DFT results

Q: What does LDA give for a substitutional tellurium dopant in α-Sn (1 of 32 replaced)?
A: The energy of substitution is 1.08 eV.

Task: estimate the SevenNet-l3i5 (machine-learned potential) result for BiO2 (space group C2/c).
Answer: volume 14.9 Å3/atom
In the lab, it shows a volume of 13.98 Å³/atom (diffraction).

Q: What does HISS give for Si substituting for Al in Ti3ZnAl (space group C2/c) (1 in 6)?
A: The N(E) within ~0.4 eV of EF is 0.675 states/eV per atom.

Task: estimate the r2SCAN result for Y4CoAg (100) (space group #15) (film thickness 4.1 Å) (remark: doubtful: it includes the strain energy of another functional's geometry).
Answer: γ_surf 1.33 J m⁻²

Task: estimate the HSE06 result for Na2ThAg2Se4 (space group #12).
Answer: volume 25.7 Å3/atom

Q: What does r2SCAN+SOC give for V2Ru2Ga (110) (space group #63) (film thickness 11.9 Å)?
A: The workfunction is 3.78 eV.

Q: What does rVV10 give for a neutral bismuth-on-selenium antisite (next to 6 Ba) in Ba2Bi2Se5 (space group #164) (supercell size: 36 atoms)?
A: The total spin moment ms of the cell is 0.933 Bohr magnetons.

Q: What does rVV10 give for VTe4 (space group #125)?
A: The N(E) within ~0.2 eV of EF is 0.214 states/eV per atom, the DOS spin polarization near EF is -0.48 % and the highest spin moment of any atom is 1.405 Bohr magnetons.

Q: What does r2SCAN give for perovskite NaOsO3 (001) (film thickness 10.6 Å)?
A: The workfunction is 4.69 eV.

Q: What does HSE06 give for a neutral Mn-on-Sn antisite in ZnMn2SnO6 (space group R3) (40-atom cell)?
A: The calculated gap between the highest occupied and lowest unoccupied levels is 1.318 eV, the total spin moment ms of the cell is 35 Bohr magnetons and the highest spin moment of any atom is 4.482 Bohr magnetons.

Task: estimate the HSE06 result for SrPt2Ge (space group #194).
Answer: calculated bandgap 0.00 eV

Task: estimate the HSE06 result for Nb2Co2In (100) (space group #127) (film thickness 10.5 Å).
Answer: N(E) within ~0.2 eV of EF 0.546 states/eV per atom

Task: estimate the PBEsol result for a (110) slab of YAuAgIn (roughly 10 angstroms thick).
Answer: cell parameter a 4.862 Å, b-axis length 6.876 Å, average nearest-neighbor distance 2.879 Å and geometric thickness (center to center of the outermost atoms) 8.318 Å

Task: estimate the r2SCAN result for a neutral gallium vacancy (site 2 of 8) in Ga8As7Sb (space group #6) (supercell size: 32 atoms) (remark: doubtful: the moment doesn't fit the electron count, so bands are partly filled on this k-mesh).
Answer: calculated width of the largest electronic gap close to EF 0.485 eV and calculated gap between the highest occupied and lowest unoccupied levels 0.000 eV

Q: What does r2SCAN give for P substituting for Ge (site 3 of 10) in Sn2Ge5 (space group Cm) (1 in 30)?
A: The cell parameter a is 7.289 Å, the b-axis length is 4.200 Å, the c lattice constant is 24.20 Å, the ⟨d⟩ from the doped site to its 4 NNs is 2.546 Å and the relative change in volume per atom is 0.052 %.

Task: estimate the MN15-L result for Ca2ScAgTe4 (space group #10).
Answer: average electron effective mass 0.45 m_0